hexagonal AlHf<sub>2</sub>Be<sub>2</sub>Sb in P-6m2, (0001)-plane biaxial strain: +1.6%, cell clamped out of plane by rVV10 -> electronic density of states near the Fermi level (within about 0.2 eV) 0.179 states/eV per atom
hexagonal indium monotelluride in P-6m2 by PBEsol+D3(BJ) -> formation energy -0.2 eV atom⁻¹; vs observed: InTe (I4/mcm): formation enthalpy -17.2 kcal/mol (298 K)
tetragonal Cu<sub>2</sub>Co in I4/mmm, (110) biaxial strain, ε = -1% by GGA-PBEsol -> electronic density of states near the Fermi level (within about 0.2 eV) 0.823 states/eV per atom, avg. Fermi velocity v<sub>F</sub> 3.551 10⁵ m/s, near-E<sub>F</sub> spin polarization -61.74 %, max. atomic spin moment m<sub>s</sub> 1.586 μB, strain-induced change in total energy 1.417 meV/atom, average in-plane stress (tensile positive) -1.634 GPa
trigonal ZnMg<sub>2</sub>O<sub>3</sub> in P-3m1, (0001) biaxial strain, ε = -0.8% by GW (G0W0@PBE) -> calculated band-gap energy 5.1 eV
trigonal In<sub>2</sub>PI in P3m1, (0001) biaxial strain, ε = +1.6% by PBE+D3(BJ) -> V/N 29 Å³/atom
orthorhombic ordered Hf<sub>0.75</sub>Ti<sub>0.25</sub>N in Pmm2, -2.25% [001] uniaxial strain by vdW-DF -> electronic density of states near the Fermi level (within about 0.2 eV) 0.296 states/eV per atom
trigonal PdK<sub>2</sub>C<sub>2</sub> in P-3m1 by HSE06@PBE -> calculated band-gap energy 2.3 eV; vs observed: optical gap 2.55 eV (at the absorption edge's inflection point, at an unstated temperature, by diffuse reflectance, on a powder)
gallium nitride, (0001) biaxial strain, ε = +4.5% by GW (G0W0@PBE) -> calculated band-gap energy 1.8 eV; vs observed: unstrained GaN (wurtzite, P63mc): band gap 3.4 eV (optical)